Crystal & Space group & System & experiment & Functional & Remark & Volume per atom [Å3/atom] \\
\hline
Bi$_2$MgTiZr$_2$ & Immm & under biaxial strain of +2% in the (001) plane & - & MACE-MPA-0 (machine-learned potential) & doubtful: it relaxed to a cell whose proportions differ from the given one's by over 8% & 23 \\
Co$_6$Cu$_5$Ru$_3$ & P3m1 & uniaxial strain ε = -0.5% along [0001] & - & PET-OMat-S (machine-learned potential) & - & 12 \\
O$_8$Ti$_3$W & Cm & under biaxial strain of -1.6% in the (001) plane & - & MACE-MPA-0 (machine-learned potential) & - & 12 \\
cubic GdNiSb & - & - & - & PBE+U & - & 22 \\
Cs$_4$CuF$_8$V & I4/mcm & - & - & PBE+U & - & 20 \\
AlAs$_4$In$_3$ & Cc & - & - & PBE & - & 28 \\
Al3BN4 & P3m1 & at 2 GPa & - & LDA & - & 9 \\
AgFeGa$_4$Se$_8$ & C2 & - & - & PET-OMat-S (machine-learned potential) & - & 25 \\
cubic CsPbF3 & Pm-3m & +2% biaxial strain in the (001) plane & unstrained CsPbF3 (Pm-3m): volume 21.77 Å³/atom (diffraction) & LDA & - & 22 \\
zincblende indium monobismuthide & - & under biaxial strain of -1.6% in the (110) plane & unstrained InBi (P4/nmm): volume 29.88 Å³/atom (diffraction) & PBE & - & 40 \\
Rh$_3$W & P6$_3$/mmc & under biaxial strain of +2% in the (0001) plane & unstrained Rh3W (P63/mmc): volume 14.00 Å³/atom (diffraction) & PBE & - & 15 \\
palladium & Fm$\bar{3}$m & under 1.5 GPa & Pd (Fm-3m) at ambient pressure: volume 14.75 Å³/atom (diffraction) & MEAM (force field) & - & 15 \\